According to HSE06, the neutral gallium vacancy (site 3 of 3) in Ga₃Al₂N₂As₃ in Cm (40-atom simulation cell, with respect to the elemental phases) (remark: doubtful: it includes the strain energy of another functional's geometry) has a formation energy E_f of 2.28 eV.

According to HSE06, Zr4Bi2Sb in I-42d has a density of states within about 0.4 eV of the Fermi energy of 0.561 states/eV per atom.

At the N12 level, sulfur replacing oxygen in BaSrCa₂Sb₂O in I4mm (1 out of 5) shows a theoretical max. energy gap near EF of 0.445 eV and a theoretical energy separation between the highest filled and lowest empty states of 0.445 eV.

According to PBEsol, ScNi₅ in Cmmm has an average volume per atom of 12.3 Å³ per atom. When ScNi5 (P6/mmm) is measured, the volume is 12.34 Å³/atom (diffraction).

According to PBEsol, YScNb₃C₄ in Cm has a formation enthalpy of -0.64 eV/atom.

According to HSE06, Si substituting for P (site 2 of 2) in Al3P2As in P21 (1 in 16) has a theoretical max. energy gap near EF of 2.155 eV and a theoretical energy separation between the highest filled and lowest empty states of 0.000 eV.

At the AM05 level, Cl substituting for Se in a sheet of PtSSe (1 in 12) (remark: doubtful) shows a workfunction of 4.91 eV.

At the r²SCAN level, Co₂NiAg in P4mm shows a magnetization M of 1.06 μB per atom.

According to HSE06, a (100)-oriented slab of Mg₄PdAl (with a thickness of about 10 Å) (remark: doubtful) has a density of states within about 0.2 eV of the Fermi energy of 0.373 states/eV per atom.

At the HISS level, LaYP2 in R-3m shows a density of states within about 0.4 eV of the Fermi energy of 0.030 states/eV per atom.

According to DD-RSH-CAM, iron replacing sulfur (site 4 of 8) in AsS₂ in P2₁ (1 out of 16) (remark: doubtful: the cells may be in different spin or electronic states, so their differences needn't come from the stated change) has a theoretical max. energy gap near EF of 0.926 eV, a theoretical energy separation between the highest filled and lowest empty states of 0.432 eV and a largest local magnetic moment (spin contribution) of 3.434 μ_B.

According to r2SCAN+rVV10, neutral antisite tellurium on the selenium sublattice (site 2 of 3) in TaWSe₃Te in Imm2 (cell size N_atoms = 24) has a density of states within about 0.4 eV of the Fermi energy of 0.447 states/eV per atom.

According to PET-OMAD-S (machine-learned potential), CaMgPd in Pnma has an average volume per atom of 21.8 Å³ per atom.

According to r²SCAN, Na₂HgF₄ in C2/m has a lattice parameter along the a axis of 12.20 Å, a cell length b of 3.351 Å, a unit-cell parameter c of 5.663 Å, a density of 5.186 g/cm³, a mean nearest-neighbour (NN) spacing of 2.194 Å and an angle β between the conventional lattice vectors a and c of 116.9 degrees.

At the HSE12 level, a (100)-oriented slab of Rb₂NaMnF₆ (with a thickness of about 12 Å) shows a magnetization M of 0.40 μB per atom.

According to PBEsol, a (101)-oriented slab of Rh₅Al (~11 Å thick ({331} of the parent cubic lattice), outermost Rh replaced by Cu) has a workfunction of 4.67 eV.

According to r²SCAN, a 2D slab of InSb₃Se₄Te₂ has a lattice parameter along the a axis of 4.094 Å, a cell length b of 7.141 Å, a mean nearest-neighbour (NN) spacing of 2.836 Å, a thickness between the outermost atoms of 6.881 Å and a mean separation ⟨d⟩ between indium and its 6 closest neighbors of 2.828 Å.

According to TPSS, Mg₃Y₃Pt₂Al in P31m has a density of states within about 0.4 eV of the Fermi energy of 0.683 states/eV per atom.

At the r²SCAN level, the neutral phosphorus vacancy in BaMnRhP₂ in I4̄m2 (cell size N_atoms = 25) shows a density of states within about 0.4 eV of the Fermi energy of 0.600 states/eV per atom, an electron spin polarization in an energy window around EF of -1.36 %, a net magnetic moment of the simulation cell (spin only) of 10.24 μ_B and a largest local magnetic moment (spin contribution) of 3.491 μ_B.

According to MGGAC, AuAsTe₄(010) in C2/m (6.3 Å thin film) has an ionization energy of 5.31 eV.

At the PBEsol level, Ni₆SnTeSe(100) in I4mm (3.7 Å thin film) shows an E_surf of 1.39 J/m2.

According to MACE-MPA-0 (machine-learned potential), ZrAuAl in F4̄3m has an average volume per atom of 21.3 Å³ per atom.

According to PET-MAD-S 1.6 (machine-learned potential), SnAg₂InBi in P3m1 has a compression modulus of 53 GPa.

According to HSE06, ScRh₂Pt₂In₃ in Cm has a theoretical bandgap of 0.00 eV.